Simulation summary

| crystal | symmetry | case | functional | mean atomic volume [Å3/atom] | experiment |
|---|---|---|---|---|---|
| Ca6Al2O | C2/m | - | PBEsol | 25.9 | - |
| Ag3AuS2 | R-3m | - | LDA | 23.7 | Ag3AuS2 (P4132): volume = 19.13 Å³/atom (diffraction) |
| MnSnBr6 | R-3 | - | PBEsol | 27.8 | - |
| NiAu2CuSn2 | Immm | - | PBEsol | 17.3 | - |
| Ba2Cu2Cd2S5 | C2/m | uniaxial strain ε = +1% along [001] | r2SCAN+rVV10 | 22.8 | - |
| ordered Rb3TeSe0.5S0.5 | P3 | - | PET-MAD-S 1.6 (machine-learned potential) | 41.3 | - |
| Sr2MgAu | Amm2 | - | r2SCAN | 33.7 | - |
| NiIn4 | Pm-3m | - | PET-OMat-S (machine-learned potential) | 25.2 | - |
| zinc blende BP | F-43m | biaxially strained by -3.6% in the (111) plane | r2SCAN | 10.9 | unstrained BP (F-43m): volume = 11.77 Å³/atom (diffraction) |
| GdCo3B2 | P6/mmm | - | MACE-MPA-0 (machine-learned potential) | 10.9 | volume = 11.15 Å³/atom (diffraction) |
| Au2ZnSiTe4 | I-42m | - | HSE06 | 29.3 | - |
| BeHg3Te4 | I-42m | - | rVV10 | 32.8 | - |